compound	symmetry	case	method	remark	result	experimental value
α-Ta2C	P-3m1	-3.6% biaxial strain in the (0001) plane	PBEsol	-	electrical resistivity at 300 K 12.7 micro-ohm cm	unstrained Ta2C (P-3m1): resistivity = 49 μΩ cm (293 K)
zinc-blende AlP	F4̄3m	(001) biaxial strain, ε = -3%	GW (G₀W₀@PBE)	-	calculated direct band gap 4.253 eV	unstrained AlP (F-43m): smallest direct gap = 3.6 eV (298 K)
LaSi₂	I4/mmm	-	r²SCAN	-	DOS within ~0.2 eV of EF 0.375 states/eV per atom; average electron speed at the Fermi level 7.692 10⁵ m/s	-
Co₂LiNaO₄	R3̄m	SL with (m, n) = (1, 1)	PBE	-	calculated bandgap 1.04 eV	-
zinc-blende AlAs	-	+3% strain along [110], no Poisson relaxation	LDA	-	E_strained − E_unstrained 8.310 meV per atom; uniaxial stress (tension positive) 3.888 GPa	-
Li3Sb	Fm-3m	-	PBE	-	volume 17.7 Å³/atom	volume = 17.75 Å³/atom (diffraction)
wurtzite CdTe	P63mc	-	MACE-MPA-0 (machine-learned potential)	-	formation energy from the elements -0.49 eV/atom	CdTe (β, F-43m): formation enthalpy = -100 kJ/mol
SnRhMgLi	F4̄3m	-	PBEsol	-	volume 16.0 Å³/atom	-
zinc-blende InP	F-43m	+0.75% uniaxial strain along [001]	HSE06	-	calculated direct band gap 1.254 eV	unstrained InP (F-43m): band gap = 1.34 eV (298 K)
Al₃W₂	I4/mmm	-	LDA	-	frequency of the lowest Γ-point optical mode (negative values denote imaginary frequencies) 113.8 cm-1	-
Sn3SiO8	Immm	-	r²SCAN	doubtful: it includes the strain energy of another functional's geometry	formation energy referenced to the P42/mnm phases of SnO₂ and SiO₂ 92.63 meV per atom	-
Si₂GeSn	P4̄m2	(001) in-plane biaxial strain of -1.5%, no out-of-plane cell relaxation	PET-OMat-S (machine-learned potential)	-	E_strained − E_unstrained 5.114 meV per atom; average in-plane stress (tensile positive) -2.261 GPa	-
HfVNbN3	I4mm	-	r²SCAN	-	D_calc 9.536 g/cc; average nearest-neighbor distance 2.107 Å; lattice constant a 3.083 Å; lattice constant c 13.35 Å; mean distance d_avg of the 6 nearest atoms from the V site 2.208 Å	-
YAlN2	P3m1	+3% biaxial strain in the (0001) plane	PBEsol+SOC	-	calculated direct band gap 1.795 eV	-
AlSc₃N₄	I4/mmm	(001) biaxial strain, ε = +1%	PBEsol	-	Hill shear modulus 158.9 GPa; Hill Young's modulus EH 379.2 GPa; elastic constant C11 361.9 GPa; elastic constant C12 101.8 GPa; elastic constant C13 123.7 GPa	-
tetragonal rutile SnO₂	-	(001) biaxial strain, ε = -0.75%	LDA (VWN)	-	electron effective mass 0.18 m_0	unstrained SnO2 (P42/mnm): electron mass = 0.3 m_e (density-of-states)
B1 InN	-	-	PBEsol	-	volume 12.6 Å³/atom	InN (P63mc): volume = 15.39 Å³/atom (diffraction)
B1 SrSe	-	-0.75% [001] uniaxial strain	PBEsol	-	volume 29.6 Å³/atom	unstrained SrSe (Fm-3m): volume = 30.23 Å³/atom (diffraction)
antifluorite K2Se	Fm-3m	at 3 GPa	PBE	-	volume 33.8 Å³/atom	K2Se (Fm-3m) at ambient pressure: volume = 37.69 Å³/atom (diffraction)
T2-MgAl2C2	P-3m1	+1% uniaxial strain along [11-20]	PBEsol+D3(BJ)	-	calculated direct band gap 2.785 eV	-
Cd₂SSe	P4̄m2	-	PBEsol	-	lattice constant a 4.215 Å; lattice constant c 5.960 Å; D_calc 5.267 g/cc; average nearest-neighbor distance 2.561 Å	-
NbPt2	Immm	on the lattice of VPt2	PBEsol	-	DOS within ~0.2 eV of EF 0.465 states/eV per atom; average electron speed at the Fermi level 6.861 10⁵ m/s	-
Pb₂SnLa	P4/mmm	-	WC+SOC	-	DOS within ~0.4 eV of EF 0.567 states/eV per atom	-
Li4H3I	Pm-3m	-	LDA	-	Debye temperature from elastic constants 411.6 K	-
hexagonal TaB₂	-	-3.6% strain along [112̄0], no Poisson relaxation	PBEsol	-	calculated bandgap 0.00 eV	unstrained TaB2 (P6/mmm): band gap = 0 eV (metallic, no gap)
Li	Im-3m	-	LDA	-	DOS within ~0.4 eV of EF 0.496 states/eV per atom	-
Ag2AlInTe4	I-4	-	HSE06@PBE	-	calculated bandgap 1.41 eV	-
cubic TaKO₃	-	(001) biaxial strain, ε = -2.4%	WC	doubtful	hole effective mass (harmonic mean over directions) 1.421 m_0	-
rock-salt CaTe	Fm3̄m	-	PBEsol	-	lattice constant a 6.292 Å; D_calc 4.471 g/cc; average nearest-neighbor distance 3.146 Å; average bond length from Te to its 6 closest atoms 3.146 Å	a = 6.358 Å (cubic), density = 4.33 g/cm³ (B1)
SnCa	Cmcm	-	PBEsol	-	D_calc 4.493 g/cc; average nearest-neighbor distance 3.062 Å; lattice constant a 4.738 Å; b-axis lattice constant 11.45 Å; lattice constant c 4.327 Å; mean distance d_avg of the 2 nearest atoms from the Sn site 2.912 Å	a = 4.81, b = 11.54, c = 4.35 Å (base-centered orthorhombic Cmcm, single crystal, single-crystal X-ray diffraction, on the paper's own axes)
half-Heusler NiScSb	-	+1.2% [001] uniaxial strain	HSE06	-	calculated bandgap 0.37 eV	unstrained NiScSb (F-43m): band gap = 0.38 eV (Arrhenius fit of resistivity)
2H-SiC	P6₃mc	+2.4% strain along [0001], no Poisson relaxation	PBEsol	-	E_strained − E_unstrained 9.759 meV per atom; uniaxial stress (tension positive) 12.43 GPa	-